{"formula": "Ga4Te3Se3", "sg": "P1, #1", "case": "at a pressure of 8 GPa", "xc": "PBEsol", "min. optical phonon freq. at Γ (imag. as negative) [cm⁻¹]": 41.69}
{"formula": "ZrZnIn2", "sg": "P4/mmm, #123", "xc": "PBEsol", "min. optical phonon freq. at Γ (imag. as negative) [cm⁻¹]": 108.4}
{"formula": "AlBN2", "sg": "Pm", "case": "+1.2% biaxial strain in the (100) plane", "xc": "DD-PBE0", "calculated Eg (direct) [eV]": 5.020}
{"formula": "Ni3In2Ge", "sg": "P6/mmm, #191", "xc": "HSE06", "min. optical phonon freq. at Γ (imag. as negative) [cm⁻¹]": 32.64}
{"formula": "TiSiN2O", "sg": "Cc, #9", "xc": "PET-OMAD-S (machine-learned potential)", "compression modulus [GPa]": 98}
{"formula": "ilmenite-type ZnSiO3", "sg": "R-3", "case": "at 5 GPa", "xc": "PBEsol", "atomic volume [Å^3/atom]": 9, "measured": "ZnSiO3 (C2/c) at ambient pressure: volume = 11.05 Å³/atom (diffraction)"}
{"formula": "K2NiF4-type Ba2SnO4", "case": "+1% uniaxial strain parallel to [001]", "xc": "DD-RSH-CAM", "calculated Eg (direct) [eV]": 5.882}
{"formula": "Rb5AuI4", "sg": "I4/mmm, #139", "case": "+1.5% (001) biaxial strain, out-of-plane dimension fixed", "xc": "r2SCAN", "remark": "without LO-TO splitting", "top zone-centre optical mode [cm⁻¹]": 92}
{"formula": "Hg4SSeTe2", "sg": "P-42m", "xc": "PET-OMAD-S (machine-learned potential)", "ω_max(Γ) of the simulation cell [cm⁻¹]": 223.7}
{"formula": "YPd2Al3", "sg": "P6/mmm, #191", "case": "(10-10) biaxial strain, ε = +3%", "xc": "HISS", "calculated VBM–CBM gap [eV]": 0.0}
{"formula": "Mg4PdAg", "sg": "P4/mmm, #123", "xc": "HSE06", "formation energy per atom [eV per atom]": -0.4}
{"formula": "Sr2Ru4Ge2AsP", "sg": "Amm2", "case": "+2% biaxial strain in the (100) plane, other dimensions held", "xc": "AM05", "remark": "doubtful", "density of states within about 0.2 eV of the Fermi energy [states/eV per atom]": 0.446}